First-principles data

| Formula | Symmetry | Theory | Volume [Å³/atom] | measured |
|---|---|---|---|---|
| B2 Ir3 La1 | #191 | DFT-HSE06 | 13.6 | volume = 13.82 Å³/atom (diffraction) |
| La3 Mo4 O12 | #1 | r2SCAN+U | 13.5 | - |
| Mg1 O4 W1 | #12 | r2SCAN+U | 12.6 | Mg1 O4 W1 (P2/c): volume = 11.00 Å³/atom (diffraction) |
| Au1 Cs1 Zn2 | #160 | DFT-r2SCAN | 29.4 | - |
| Co4Be3Al | Im-3m | DFT-r2SCAN | 9.3 | - |
| Rb5Li8Mg6H8F17 | Amm2 | r2SCAN+rVV10 | 11.2 | - |
| Cl1 O1 Sb1 | #88 | r2SCAN+rVV10 | 31.2 | Cl1 O1 Sb1 (P21/c): volume = 22.66 Å³/atom (diffraction) |
| As1 Li6 Pd5 | #10 | DFT-r2SCAN | 13.7 | - |
| B2 S3 Si1 | #204 | DFT-HSE06 | 21.5 | - |
| Ge1 Ru1 S4 Sn2 | #36 | DFT-r2SCAN | 23.7 | - |
| Ca3 Mg2 N2 O2 | #166 | DFT-HSE06 | 13.4 | - |
| Ba3V2S8 | I-43d | DFT-r2SCAN | 29.3 | - |